Calculated properties

Crystal	Symmetry	System	Theory	Remark	Result	measured
LuYGaSbO7	C2/c	-	HSE06	-	calculated Eg 4.90 eV	-
SnAs	P63/mmc	-	r2SCAN	-	formation energy 0.00 eV/atom	-
NaRb2S3SbSe	Cm	-	r2SCAN+rVV10	-	lowest zone-center optical phonon frequency 53 1/cm; highest zone-centre vibrational frequency including the LO shift 383 1/cm; average frequency ω_avg of the polar lattice vibrations 87 1/cm	-
bismuth nickel oxide (Bi2NiO6)	Pbcn	-	r2SCAN+U	-	ρ 8.61 g cm⁻³; formation energy with respect to competing phases 56 meV/atom; DOS at EF 0.13 per eV per atom	-
CaCs2O6P2	R-3m	-	r2SCAN+rVV10	-	formation energy -2.68 eV/atom	-
F2NSc2	P-3m1	-	r2SCAN	-	ρ 3.82 g cm⁻³; formation energy with respect to competing phases 14 meV/atom; cohesive energy (E_coh) 6.06 eV/atom; DOS at EF 0.24 per eV per atom	-
Bi3S6Sb	C2/m	-	r2SCAN+D4	-	magnetic moment per atom 0.00 μB/atom	-
intermetallic Ti2Nb3Cu2	I4/mmm	spin-orbit: if heavy	anisotropic Eliashberg theory in r2SCAN	-	anisotropic Eliashberg Tc (r2SCAN, with any spin-orbit correction) 9.7 K	-
InGaSeS	P63mc	-	HSE06+D3	-	calculated Eg 1.73 eV	-
bismuth zinc titanium oxide (Bi2ZnTiO6)	R3	-	HSE06	-	ε(0) 34.1	-
sodium calcium nitride (NaCaN4)	I4_1/amd	-	r2SCAN	-	transport spin polarization (negative if minority spins dominate) 0.00 %; minimum plasma frequency over all directions 2.07 eV; plasma frequency maximized over polarization directions 2.40 eV; resistivity–MFP product 29.7 10⁻¹⁶ Ω m²; (ρλ)_min (best transport axis) 25.1 10⁻¹⁶ Ω m²; worst-axis ρλ product 32.7 10⁻¹⁶ Ω m²	-
nickel aluminum silicide (Ni2AlSi)	Fm-3m	-	isotropic Eliashberg theory in r2SCAN	-	isotropic Eliashberg Tc 0.2 K	-
magnesium nickel silicide (MgNiSi)	Pnma	(100) surface plane, without spin polarization	r2SCAN	-	E_vac − EF 3.25 eV	-
barium cadmium antimonide (Ba11Cd6Sb12)	C2/m	-	r2SCAN+rVV10	-	shear modulus G 23 GPa; modulus of elasticity 56 GPa	-
magnesium titanium nitride (Mg7Ti9N16)	R-3m	-	r2SCAN	-	formation energy -1.62 eV/atom	-
lutetium tungsten oxide (Lu2WO6)	P2/c	-	HSE06	-	calculated minimum vertical gap between the valence and conduction bands 4.75 eV; calculated band gap in the presence of spin-orbit coupling 4.66 eV	-
Cu6Hf2In3LiO12	P-31m	-	r2SCAN	-	mean atomic volume 13.3 Å3/atom	-
BaSr7Ga4Nb4O24	P3m1	-	PBE0	without LO-TO splitting	highest optical phonon frequency at Γ 876 1/cm	-
lutetium indium nitride (LuInN2)	R-3m	-	r2SCAN+rVV10	-	ρ 10.25 g cm⁻³; formation energy with respect to competing phases 76 meV/atom; cohesive energy (E_coh) 5.28 eV/atom	-
tetragonal CsAuCl3 perovskite	I4/mmm	-	r2SCAN+rVV10	-	mean atomic volume 29.1 Å3/atom	volume 30.49 Å³/atom (diffraction)
scandium niobium boride (ScNbB4)	Immm	-	r2SCAN	-	mean atomic volume 9.5 Å3/atom	-
intermetallic Ni3PdZn4	P4/mmm	-	r2SCAN	-	formation energy -0.33 eV/atom	-
Cs4PrDy2BiSeS7	P3m1	(01-11) surface	r2SCAN	-	surface energy 0.44 J m⁻²	-
nickel niobium oxide (NiNb2O6)	P2_1/c	(100) surface plane	r2SCAN+U	-	surface energy 1.12 J m⁻²	-
intermetallic ScZrTi	P-6m2	-	r2SCAN	-	ρ 4.80 g cm⁻³; cohesive energy (E_coh) 4.73 eV/atom; DOS at EF 0.918 per eV per atom	-
ThMgAsN	P3m1	-	r2SCAN	-	ρ 6.93 g cm⁻³; formation energy with respect to competing phases 109 meV/atom; cohesive energy (E_coh) 5.21 eV/atom	-
TiSn2O4	P42/mbc	-	r2SCAN+rVV10	-	ρ 5.47 g cm⁻³; cohesive energy (E_coh) 5.58 eV/atom	-
tin telluride (SnTe2)	P-3m1	-	vdW-DF3-opt2	-	formation energy -0.13 eV/atom	-
HBO2	P21	-	r2SCAN	-	mean atomic volume 7.0 Å3/atom	HBO2 (P21/c): volume 8.79 Å³/atom (183 K, diffraction)
lanthanum niobium oxide (LaNbO4)	Cmc2_1	-	r2SCANh	-	magnetic moment per atom 0.00 μB/atom	-
intermetallic CaTi2NbIn2(001) surface	P4/mmm	-	r2SCAN	-	E_vac − EF 2.69 eV	-
cesium aluminum oxide (Cs8AlO4)	I-42m	(101) surface plane	r2SCAN	-	surface energy 0.03 J m⁻²	-